First-principles data

Within DFT (PBE), hexagonal Li5CuN2 (lithium copper nitride) (P6/mmm, hexagonal) is found to have a volume of 11.0 Å³ per atom. Within r2SCAN+rVV10, Li2BaAg2 (P4/nmm) is found to have a volume of 27.4 Å³ per atom. Within r2SCAN+U, monoclinic NaVW2O8 (sodium vanadium tungsten oxide) (P2, monoclinic) is found to have a volume of 11.4 Å³ per atom. ZnAgF3 fluoroperovskite was studied in DFT (PBE), where its volume equals 13.5 Å³ per atom. As measured, it has a volume of 11.77 Å³/atom (diffraction). monoclinic RuReO4 (ruthenium rhenium oxide) (P21, monoclinic) was studied in DFT (PBEsol), where its volume equals 10.5 Å³ per atom. hR24-WB3 was studied in DFT (r2SCAN), where its volume equals 9.1 Å³ per atom. trigonal Na2TiO2 (sodium titanium oxide) (P-3m1, trigonal) was studied in DFT (r2SCAN), where its volume equals 13.9 Å³ per atom. Within DFT (r2SCAN), NaBiO3 (R3c) is found to have a volume of 13.2 Å³ per atom. In experiments on NaBiO3 (R-3), the volume is 14.31 Å³/atom (diffraction). YPtGe (Amm2) was studied in DFT (r2SCAN), where its volume equals 20.8 Å³ per atom. tetragonal KCu3O4 (potassium copper oxide) (P4/mmm, tetragonal) was studied in DFT (r2SCAN), where its volume equals 14.4 Å³ per atom. orthorhombic ZrSeS (Pnma, orthorhombic) was studied in r2SCAN+D3, where its volume equals 24.8 Å³ per atom. Within r2SCAN+rVV10, hexagonal ZrI3 (zirconium iodide) (P63/mcm, hexagonal) is found to have a volume of 37.8 Å³ per atom. In experiments on ZrI3 (P63/mcm), the volume is 37.78 Å³/atom (diffraction). Within DFT (r2SCAN), Mg5Tl (Cm) is found to have a volume of 23.5 Å³ per atom. rhombohedral CoThBr6 (cobalt thorium bromide) (R-3, rhombohedral) was studied in r2SCAN+U, where its volume equals 31.6 Å³ per atom. Within DFT (r2SCAN), monoclinic Mn5S6 (manganese sulfide) (C2/m, monoclinic) is found to have a volume of 18.1 Å³ per atom. orthorhombic TiVB3 (titanium vanadium boride) (Cmcm, orthorhombic) was studied in DFT (r2SCAN), where its volume equals 8.7 Å³ per atom.